Computed values

Compound & Symmetry & System & Functional & Remark & Result & experiment \\
\hline
NaH & Fm-3m & - & r²SCAN+D3 & - & average volume per atom 13.3 Å^3/atom & volume = 14.53 Å³/atom (diffraction) \\
B1 CaSe & - & - & revPBE & - & isotropic shear modulus 30.3 GPa; polycrystalline Young's modulus E 74.0 GPa; isotropic transverse contraction ratio 0.220; C11 93.8 GPa; C12 19.3 GPa; C13 19.3 GPa & - \\
wulfenite (PbMoO4) & - & - & DFT-LDA & - & isotropic shear modulus 27.8 GPa; polycrystalline Young's modulus E 75.1 GPa; isotropic transverse contraction ratio 0.350; C11 126 GPa; C12 83.2 GPa; C13 59.8 GPa & shear modulus = 24.5 GPa (wulfenite, single crystal, 298 K, isotropic average), Young's modulus = 66 GPa, Poisson's ratio = 0.348 (298 K, Hill average from single-crystal elastic constants, ultrasonic pulse), C11 = 108 GPa (experiment of Gabrielyan 1975), C12 = 68 GPa (wulfenite, 298 K), C13 = 53 GPa (wulfenite, 298 K) \\
Na2W2O7 & No. 64 & - & r2SCAN meta-GGA & - & high-frequency dielectric constant 3.09 & - \\
Gd4GaSbS9 & No. 41 & - & BLYP & - & spin moment per Gd atom 6.88 μ_B & - \\
Ba3NiSb2O9 & P63mc & - & HSE06, corrected for spin-orbit coupling & - & theoretical electronic band gap 2.49 eV & - \\
Li2B4O7 & No. 110 & - & RPBE & it relaxed far from the starting structure & average volume per atom 10.1 Å^3/atom & volume = 8.85 Å³/atom (diffraction) \\
paraelectric SbSI & Pnma & - & r²SCAN0 & - & lattice parameter a 8.856 angstrom; b 4.090 angstrom; lattice constant c 10.452 angstrom & a = 8.49, b = 4.16, c = 10.1 Å (diffraction, on the paper's own axes) \\
B1 NaBr & - & - & HSE06+D3 & - & static k value 5.6 & static permittivity = 6.27 (298 K) \\
α-FeP4 & - & r2SCAN-optimized structure & B3LYP & - & theoretical electronic band gap 2.46 eV & band gap = 0.32 eV (monoclinic, 300 K, thermal gap, twice the resistivity activation energy, resistivity vs temperature) \\
CdCl2-type NiI2 & - & - & MS2 & in its own antiferromagnetic order & net spin moment 0.00 μB per atom & - \\
alpha-Ti & No. 194 & - & BEEF-vdW & - & incompressibility 114 GPa & bulk modulus = 105.1 GPa (α (hcp)) \\